First-principles data

ordered Cd0.8Zn0.2S (space group R3m) by GW (G0W0@r2SCAN) => theoretical E_g (direct) 2.244 eV
Ga2AlSb3 (space group Cm) by DFT (PBEsol) => theoretical E_g (direct) 0.218 eV
Na3Ag3Sb2 (space group R-3m) by GW (G0W0@r2SCAN) => theoretical E_g (direct) 0.994 eV, median optical transition energy 2.495 eV
wurtzite-stannite MgCu2SiS4, +1% equibiaxial strain in (001), other strain components zero by r2SCAN0 => theoretical E_g (direct) 3.987 eV; vs experiment: unstrained MgCu2SiS4 (orthorhombic, Pmn21): band gap 3.2 eV
Ba2BiAsO6 (space group Fm-3m) by DFT (PBEsol) (remark: doubtful) => theoretical E_g (direct) 2.509 eV
Cs2KRhF6 (space group Fm-3m) by TPSSh => theoretical E_g (direct) 3.766 eV
Ba3SrPd4Te4 (space group C2) by DFT-LDA => theoretical E_g (direct) 0.362 eV
Rb2Cu2TiS4 (space group P4_2/mcm), -0.5% equibiaxial strain in (001) by HSE06 hybrid DFT => theoretical E_g (direct) 3.033 eV
SiP2O6F2 (space group P-3), +0.75% equibiaxial strain in (0001) by rev-vdW-DF2 => theoretical E_g (direct) 6.291 eV
Y2SO6 (space group I-42m) by HSE12s => theoretical E_g (direct) 7.556 eV
Lu2OIBr (space group C2/m) by HSE06+D3(BJ) => theoretical E_g (direct) 0.594 eV
iodine trichloride (space group P-1), under 1 GPa pressure by rev-vdW-DF2 => theoretical E_g (direct) 1.348 eV
Rb3ReO4 (space group Imm2), -1.2% uniaxial strain along [001] by HSE06 hybrid DFT => theoretical E_g (direct) 3.213 eV, median optical transition energy 8.846 eV
Pb4CaTe5 (space group R-3m) by HSE06 hybrid DFT => theoretical E_g (direct) 1.413 eV
Na2La2SbCl5 (space group I4/mmm) by HSE06+D3(BJ) => theoretical E_g (direct) 0.477 eV
Mg2SnGeP4 (space group I-4) by GLLB-SC => theoretical E_g (direct) 2.802 eV
carobbiite (potassium fluoride) by DFT (PBEsol) => theoretical E_g (direct) 6.189 eV; vs experiment: band gap 10.8 eV
mercury selenide (space group P3_221) by HSE06 hybrid DFT => theoretical E_g (direct) 2.064 eV; vs experiment: HgSe (F-43m): band gap 0.0 eV (zero-gap material)
Cd5HgSSe5 (space group P3m1) by PBE0 => theoretical E_g (direct) 1.844 eV, median optical transition energy 6.386 eV
Ga7AlTeSe7 (space group P3m1), under 2 GPa pressure by HSE06+D3 => theoretical E_g (direct) 1.588 eV
Mg3TeSe2 (space group Immm), +2% biaxial strain in the (010) plane by OFR2 => theoretical E_g (direct) 1.076 eV
ScAg2BiS4 (space group P2/m) by AK13 => theoretical E_g (direct) 1.745 eV
γ-selenium dioxide, -2% equibiaxial strain in (001) by HSEsol => theoretical E_g (direct) 5.399 eV
Pb6Ge4Se4TeS5 (space group Pm) by HSE06 hybrid DFT => theoretical E_g (direct) 0.779 eV
Ag4CuCl5 (space group R3m), +1.6% equibiaxial strain in (0001) by GFN1-xTB (tight binding) => theoretical E_g (direct) 1.920 eV
MgSc2SnO6 (space group R3) by HSE06 hybrid DFT => theoretical E_g (direct) 5.482 eV
spinel zinc gallate (space group Fd-3m), +1% equibiaxial strain in (001) by M08-HX => theoretical E_g (direct) 8.077 eV
monoclinic ferrocene (C10H10Fe), under 3 GPa pressure by HSE06+D3 => theoretical E_g (direct) 4.902 eV
ordered Ge0.2Si0.8C (space group P3m1), using the SnSi4C5 cell parameters by evGW@r2SCAN => theoretical E_g (direct) 4.179 eV
C6H14Cl2N2O2Zn (space group P-1), under 3 GPa pressure by r2SCAN+D3(BJ) => theoretical E_g (direct) 4.563 eV
B6P5As (space group Cm), [001], [010] shear strain component = +3.38% by GFN1-xTB (tight binding) => theoretical E_g (direct) 2.192 eV
ZrSn2S4Se2 (space group Cm), +2.4% [010] uniaxial strain, lateral dimensions fixed by HSE06+D3 => theoretical E_g (direct) 1.752 eV, hole effective mass m_h* harmonically averaged over directions 0.465 mₑ, strain energy E_s 5.436 meV per atom, uniaxial stress (+ tensile, − compressive) 2.797 GPa